Simulation summary

- CuFeNi6 (Cmmm): SevenNet-0 (machine-learned potential) (remark: without LO-TO splitting) highest zone-center phonon 274 cm-1
- CrHfN3Ti (Imm2): SevenNet-0 (machine-learned potential) (remark: without LO-TO splitting) highest zone-center phonon 506 cm-1
- Sc2AlN3 (R3): GGA-PBEsol (remark: without LO-TO splitting) highest zone-center phonon 702 cm-1
- BiCd2 (P6/mmm): GGA-PBE (remark: without LO-TO splitting) highest zone-center phonon 122 cm-1
- Al4SbAs3 (P-43m): GGA-PBEsol (remark: without LO-TO splitting) highest zone-center phonon 387 cm-1
- GaO3Y (C2/m): SevenNet-l3i5 (machine-learned potential) (remark: without LO-TO splitting) highest zone-center phonon 684 cm-1
- In4TeSeS2 (P3m1): SevenNet-l3i5+D3(BJ) (machine-learned potential) (remark: without LO-TO splitting) highest zone-center phonon 258 cm-1
- Se5TaV (Cmmm): GGA-PBEsol (remark: without LO-TO splitting) highest zone-center phonon 332 cm-1
- β-carborundum, (110) biaxial strain, ε∥ = +2.25%, ε⊥ = 0: GGA-PBE (remark: without LO-TO splitting) highest zone-center phonon 754 cm-1 [experiment: unstrained SiC (3C (zinc blende), F-43m): highest zone-centre phonon = 797.5 cm⁻¹ (292 K, FTIR reflectance)]
- calcium disilicide (P4132): PET-OMat-S (machine-learned potential) (remark: without LO-TO splitting) highest zone-center phonon 439 cm-1 [experiment: CaSi2 (layered Zintl phase, R-3m): highest zone-centre phonon = 415 cm⁻¹ (powder, Raman spectroscopy)]
- CdO (Fm-3m): GGA-PBE (remark: without LO-TO splitting) highest zone-center phonon 234 cm-1 [experiment: highest zone-centre phonon = 262 cm⁻¹ (rocksalt, infrared measurements)]
- ordered Sn0.25Ge0.75 (P-4m2), under biaxial strain of -1% in the (100) plane: PET-OMAD-S (machine-learned potential) (remark: without LO-TO splitting) highest zone-center phonon 262 cm-1
- Cd3Hg3P4 (P-42m): PET-OMat-S (machine-learned potential) (remark: without LO-TO splitting) highest zone-center phonon 235 cm-1
- Hf2N4NbTi (R3m): PET-OMAD-S (machine-learned potential) (remark: without LO-TO splitting) highest zone-center phonon 568 cm-1
- Cd2Hf (Fd-3m): GGA-PBEsol (remark: without LO-TO splitting) highest zone-center phonon 261 cm-1
- diarsenic triselenide (C2/m): SevenNet-l3i5+D3(BJ) (machine-learned potential) (remark: without LO-TO splitting) highest zone-center phonon 236 cm-1
- CePdSn (F-43m): MACE-MPA-0 (machine-learned potential) (remark: without LO-TO splitting) highest zone-center phonon 132 cm-1
- PtCu3 (Pm-3m): EAM (force field) (remark: without LO-TO splitting) highest zone-center phonon 272 cm-1
- vacancy-ordered double perovskite Cs2TeCl6 (Fm-3m), at 2 GPa: GGA-PBEsol (remark: without LO-TO splitting) highest zone-center phonon 292 cm-1 [experiment: Cs2TeCl6 (Fm-3m) at ambient pressure: highest zone-centre phonon = 289 cm⁻¹ (single crystal, Raman)]
- Au3Co2 (R-3m): MACE-MPA-0 (machine-learned potential) (remark: without LO-TO splitting) highest zone-center phonon 197 cm-1
- ordered In0.5Al0.5NO4 (C2): SevenNet-l3i5 (machine-learned potential) (remark: without LO-TO splitting) highest zone-center phonon 1032 cm-1
- ordered HgSe0.5Te0.5 (R3m): PBEsol+D3(BJ) (remark: without LO-TO splitting) highest zone-center phonon 171 cm-1
- CrIn2O6 (P-31m), under uniaxial strain of +1.5% in the [0001] direction: GGA-PBEsol (remark: without LO-TO splitting) highest zone-center phonon 731 cm-1
- AlAs3Ga2 (Imm2), under biaxial strain of +1% in the (001) plane: GFN1-xTB (tight binding) (remark: without LO-TO splitting) highest zone-center phonon 318 cm-1
- As3PS12Zr2 (Pm): GGA-PBE (remark: without LO-TO splitting) highest zone-center phonon 607 cm-1
- CoNi4Si10 (R-3m): MACE-MPA-0 (machine-learned potential) (remark: without LO-TO splitting) highest zone-center phonon 345 cm-1
- CdHg2STe2 (Imm2): GGA-PBE (remark: without LO-TO splitting) highest zone-center phonon 223 cm-1
- PbSnP2 (R3m): PBE+D3(BJ) (remark: without LO-TO splitting) highest zone-center phonon 368 cm-1
- AlB2-type ZrB2 (P6/mmm): r²SCAN (remark: without LO-TO splitting) highest zone-center phonon 779 cm-1
- ordered PbS0.25Se0.75 (P4/mmm): r²SCAN (remark: without LO-TO splitting) highest zone-center phonon 175 cm-1
- ordered Sn0.5Ge0.25Si0.25 (P-4m2), (001) biaxial strain, ε∥ = -1.5%, ε⊥ = 0: GFN1-xTB (tight binding) (remark: without LO-TO splitting) highest zone-center phonon 355 cm-1
- rutile titanium(IV) oxide (P42/mnm), under biaxial strain of -0.75% in the (001) plane: GGA-PBEsol (remark: without LO-TO splitting) highest zone-center phonon 811 cm-1 [experiment: unstrained TiO2 (rutile, P42/mnm): highest zone-centre phonon = 826 cm⁻¹ (Raman-active B2g mode)]